{"formula": "Na2Se4SnZr", "sg": "P2/m", "xc": "PET-OMAD-S (machine-learned potential)", "remark": "without LO-TO splitting", "maximum zone-center phonon frequency (no LO-TO splitting) [cm⁻¹]": 219}
{"formula": "Ca2Ga4Sr", "sg": "Immm", "case": "+3.6% equibiaxial strain in (001), other strain components zero", "xc": "r²SCAN", "lowest zone-centre optic mode frequency (negative when imaginary) [cm⁻¹]": 65.22}
{"formula": "ordered Ga0.75Al0.25As0.5Sb0.5", "sg": "P3m1", "xc": "optPBE-vdW", "elastic stiffness c44 [GPa]": 25.58, "Poisson's ratio νH in the Hill approximation": 0.247, "Vickers hardness predicted by an empirical model [GPa]": 4.669, "polycrystalline longitudinal sound velocity [km/s]": 4.368, "transverse wave speed cT in a polycrystalline solid [km/s]": 2.531, "Debye temperature derived from elastic moduli [K]": 278.5}
{"formula": "Ag2CdGeS4", "sg": "I-42m", "case": "uniaxial [100] strain of +2%", "xc": "HSE", "calculated Eg^dir [eV]": 1.605, "strain-induced change in total energy [meV atom⁻¹]": 0.949, "axial stress under uniaxial loading (tensile positive) [GPa]": 0.667, "experiment": "unstrained Ag2CdGeS4 (Pna21): band gap = 2.32 eV (UV/vis/NIR diffuse reflectance)"}
{"formula": "Sb", "sg": "I4/mmm", "xc": "HSE03", "DOS near EF (about ±0.2 eV) [states/eV per atom]": 0.605, "Fermi velocity averaged over the Fermi surface [10⁵ m/s]": 15.52}
{"formula": "Sr4PbTe5", "sg": "I4/m", "xc": "rev-vdW-DF2", "mean atomic volume [Å³ per atom]": 36.9}
{"formula": "Ag5Zn", "sg": "Pmmm", "xc": "MACE-MPA-0 (machine-learned potential)", "isotropic shear modulus μ (Hill approximation) [GPa]": 20.61, "polycrystalline Young's modulus (Hill) [GPa]": 56.91, "Poisson's ratio νH in the Hill approximation": 0.381, "polycrystalline longitudinal sound velocity [km/s]": 3.344, "transverse wave speed cT in a polycrystalline solid [km/s]": 1.468, "Debye temperature derived from elastic moduli [K]": 190.0}
{"formula": "InAlN2", "sg": "Pmm2", "xc": "MS1", "calculated E_gap [eV]": 1.08, "experiment": "Al0.5In0.5N (alloy, wurtzite, P63mc): optical gap = 2.56 eV (film, sputtered on sapphire, degenerate n-type 10^20-10^21 cm-3, Burstein-Moss shifted)"}
{"formula": "OPd4S3", "sg": "I-42m", "xc": "PET-OMAD-S (machine-learned potential)", "transverse wave speed cT in a polycrystalline solid [km/s]": 1.729, "Debye temperature derived from elastic moduli [K]": 229.1}
{"formula": "NbRu4Mo", "sg": "P-6m2", "xc": "r²SCAN", "phonon-induced electrical resistivity parallel to the basal plane at 300 K [μΩ-cm]": 21.72, "c-axis electron-phonon resistivity at 300 K [μΩ-cm]": 9.390, "EPC constant λ": 0.300, "conduction-electron mean free path at 300 K [nm]": 10.63}
{"formula": "FNTh", "sg": "R-3m", "xc": "r²SCAN", "mean atomic volume [Å³ per atom]": 15.7}
{"formula": "MgNi2O3", "sg": "C2/m", "xc": "HSE", "magnetic moment [Bohr magnetons per atom]": 0.00}
{"formula": "Ni2RhZn3", "sg": "P4/mmm", "xc": "r²SCAN", "resistivity ρ at 300 K [μΩ-cm]": 6.6}
{"formula": "AlO3Sc", "sg": "P2_1/m", "case": "(100) plane strained biaxially by -3%", "xc": "rigid-ion Morse (force field)", "strain-induced change in total energy [meV atom⁻¹]": 17.64, "mean in-plane stress σ∥ (positive = tensile) [GPa]": -8.308}
{"formula": "ordered Mg0.25Hg0.125Zn0.625Se", "sg": "P3m1", "xc": "HSE", "calculated Eg^dir [eV]": 1.507}
{"formula": "Ag4Sb2Sr", "sg": "R-3m", "xc": "r²SCAN", "mean atomic volume [Å³ per atom]": 23.6, "experiment": "volume = 23.19 Å³/atom (295 K, diffraction)"}
{"formula": "ordered ZnSn0.5Si0.5As2", "sg": "I-42m", "case": "under an applied pressure of 0.5 GPa", "xc": "GGA-PBEsol", "lowest zone-centre optic mode frequency (negative when imaginary) [cm⁻¹]": 62.63}
{"formula": "Mn2Pb2Y", "sg": "I4/mmm", "xc": "HSE", "remark": "not the ground state", "mean atomic volume [Å³ per atom]": 24.9}
{"formula": "Au2BaLaZn2", "sg": "P-3m1", "xc": "PET-OMAD-S (machine-learned potential)", "isotropic shear modulus μ (Hill approximation) [GPa]": 15.79, "polycrystalline Young's modulus (Hill) [GPa]": 43.10, "elastic stiffness c11 [GPa]": 91.32, "elastic stiffness c12 [GPa]": 52.48, "elastic stiffness c13 [GPa]": 36.56, "elastic stiffness c33 [GPa]": 61.53}
{"formula": "Al2CaS4", "sg": "I422", "xc": "GGA-PBEsol", "average electron effective mass [m_0]": 0.48}
{"formula": "A15 GaV3", "xc": "HISS", "remark": "without LO-TO splitting", "maximum zone-center phonon frequency (no LO-TO splitting) [cm⁻¹]": 285}
{"formula": "InGa2AlSb2As2", "sg": "Amm2", "xc": "SCAN", "remark": "doubtful: it includes the strain energy of another functional's geometry", "mixing energy relative to InGa2AlSb4 and InGa2AlAs4 in the Amm2 structure [meV atom⁻¹]": 31.78}
{"formula": "MgPbSSe", "sg": "P-4m2", "xc": "GGA-PBEsol", "hole effective mass mh* harmonically averaged over directions [m_0]": 0.502}
{"formula": "Ni2Si2Zr", "sg": "I4/mmm", "xc": "BLYP", "mean atomic volume [Å³ per atom]": 14.5, "experiment": "volume = 13.61 Å³/atom (diffraction)"}
{"formula": "zinc-blende SZn", "sg": "F-43m", "xc": "HSE", "calculated E_gap [eV]": 3.39, "experiment": "band gap = 3.68 eV (cubic, 298 K)"}
{"formula": "IrPt", "sg": "R-3m", "xc": "SevenNet-l3i5 (machine-learned potential)", "lowest zone-centre optic mode frequency (negative when imaginary) [cm⁻¹]": 52.77}
{"formula": "Ba2CoFeMn2P4", "sg": "C222", "xc": "r²SCAN", "largest Co–ligand distance in the first coordination shell [angstrom]": 2.209}
{"formula": "hexagonal Ga2S3", "case": "(0001) plane strained biaxially by -1%", "xc": "r²SCAN", "static εr": 9.3, "experiment": "unstrained Ga2S3 (γ, F-43m): static permittivity = 7.5 (298 K, infrared reflectivity)"}
{"formula": "Cs4Cu4Te3Se", "sg": "Cm", "xc": "GGA-PBEsol", "B0 [GPa]": 14}
{"formula": "GaAl6BN8", "sg": "P-4m2", "case": "-1% biaxial strain in the (001) plane", "xc": "r²SCAN", "strain-induced change in total energy [meV atom⁻¹]": 2.256, "mean in-plane stress σ∥ (positive = tensile) [GPa]": -3.484}
{"formula": "AgInTi3Zr3", "sg": "R3", "xc": "TM", "E_form [eV atom⁻¹]": -0.09}
{"formula": "Au3BaO6Sr2", "sg": "C2/m", "xc": "SevenNet-0 (machine-learned potential)", "transverse wave speed cT in a polycrystalline solid [km/s]": 1.346, "Debye temperature derived from elastic moduli [K]": 162.8}